First-principles data

SrLaFeSnO6 [Pc, No. 7] was studied in r2SCAN+U, where its largest spin moment within a sphere equals 4.01 μB and its best other order less best altermagnet equals -1.0 meV per magnetic atom.
Within r2SCAN+U, MnO(SO4) [C2/c, No. 15] is found to have a largest spin moment within a sphere of 2.27 μB and a best other order less best altermagnet of -1.3 meV per magnetic atom.
Within r2SCAN+U, Bi2NiTeO8 [Cmmm, No. 65] is found to have a largest spin moment within a sphere of 1.70 μB.
Within r2SCAN+rVV10, EuMnBi2 [I4/mmm, No. 139] is found to have a largest spin moment within a sphere of 6.89 μB. When it is measured, the ordered moment is 6.4 μB (tetragonal layered, single crystal, for Eu, 1.4 K, high-field magnetisation).
Ti3CoPt [P21/m] was studied in r²SCAN, where its largest spin moment within a sphere equals 0.95 μB.
Within r2SCAN+U, AgNiF3 [R-3c] is found to have a largest spin moment within a sphere of 1.74 μB, a mean spin splitting in the top 1 eV of filled states of 0.005 eV, a mean spin splitting in the bottom 1 eV of empty states of 0.006 eV and a best other order less best altermagnet of 17 meV per magnetic atom.
Within r²SCAN, Ti2RhIn [P4/mmm] is found to have a largest spin moment within a sphere of 0.63 μB.
Within r2SCAN+U+rVV10, InVF3 [C2/m] is found to have a largest spin moment within a sphere of 2.18 μB.